{"formula": "HfTiGa4Al6", "sg": "I-42m", "xc": "rev-vdW-DF2", "electronic density of states near the Fermi level (within about 0.4 eV) [states/eV per atom]": 0.415}
{"formula": "Pt6FeIr intermetallic", "sg": "P-3m1", "case": "using the Rh6FeIr cell parameters", "xc": "BEEF-vdW", "net magnetization [μB/atom]": 0.58}
{"formula": "Ni2AuZn intermetallic", "sg": "P4/mmm", "case": "at 5 gigapascals", "xc": "LDA (VWN)", "theoretical electronic band gap [eV]": 0.00}
{"formula": "Cd3HgS4", "sg": "Amm2", "case": "-1.5% biaxial strain in the (010) plane", "xc": "LDA", "CBM effective mass [mₑ]": 0.10}
{"formula": "Sc2GeSe4", "sg": "C2/m", "xc": "r²SCAN", "ΔHf [eV atom⁻¹]": -1.41}
{"formula": "ZrAuSn intermetallic", "sg": "Pnma", "xc": "PBEsol", "electronic density of states near the Fermi level (within about 0.4 eV) [states/eV per atom]": 0.453}
{"formula": "ZnVO3", "sg": "C2/c", "case": "spins alternating (001) planes", "xc": "r²SCAN", "mean atomic volume [Å^3/atom]": 10.8}
{"formula": "platinum telluride (PtTe2)", "sg": "P63/mmc", "xc": "LDA", "remark": "doubtful: it includes the strain energy of another functional's geometry", "ΔHf [eV atom⁻¹]": -0.14, "experimental value": "PtTe2 (P-3m1): formation enthalpy -81 kJ/mol (powder, 298.15 K, calorimetry)"}